DFT results

Task: estimate the r2SCAN+rVV10 result for ScGeTe4 (Cmc21).
Answer: atomic volume 30 A^3/atom

Q: What does DFT (PBEsol) give for V (Pm-3n)?
A: The atomic volume is 13 A^3/atom.
Measurements on V (Im-3m) find a volume of 13.94 Å³/atom (diffraction).